Q: What does GGA-PBEsol give for InTi2YC (space group P4/mmm)?
A: The (ρλ)_ab is 15.86 10⁻¹⁶ Ω m², the ρλ along the c-axis is 15.65 10⁻¹⁶ Ω m², the isotropic Poisson ratio (VRH) is 0.220, the aggregate compressional wave velocity V_P is 6.333 km s⁻¹, the transverse wave speed c_T in a polycrystalline solid is 3.793 km s⁻¹ and the Θ_D (elastic) is 482.3 K.

Q: What does r²SCAN give for CuPd3Fe2 (space group P4/mmm) (using the Fe2Pd3Au cell parameters)?
A: The calculated VBM–CBM gap is 0.00 eV.

Task: estimate the GGA-PBEsol result for ZrNbGa (space group I4/mmm).
Answer: DOS near E_F (about ±0.4 eV) 0.767 states/eV per atom

Q: What does GGA-PBEsol give for Na4SeS (space group P4/mmm)?
A: The mean phonon thermal conductivity κ_ph at a temperature of 300 K is 3.579 W/(m K), the phonon thermal conductivity perpendicular to the c-axis at room temperature is 3.681 W/(m K), the κ_L,c(300 K) is 3.375 W/(m K) and the lattice thermal conductivity (κ_xx + κ_yy + κ_zz)/3 at room temperature with one isotope per element is 3.605 W/(m K).

Q: What does r²SCAN give for TaRb3S2Se2 (space group Fmm2)?
A: The static dielectric constant ε_0 is 6.8.

Task: estimate the HSE result for Hg2Mg2STe2Se (space group Amm2).
Answer: calculated VBM–CBM gap 1.20 eV

Q: What does rSCAN give for Ca3SrO4 (space group Cmmm) (remark: doubtful: it includes the strain energy of another functional's geometry)?
A: The heat of formation is -3.17 eV per atom.

Q: What does MACE-MPA-0 (machine-learned potential) give for LiAuSn (space group P63/mmc)?
A: The average volume per atom is 19.6 Å³ per atom.
As measured, LiAuSn (P63/mmc) has a volume of 19.01 Å³/atom (diffraction).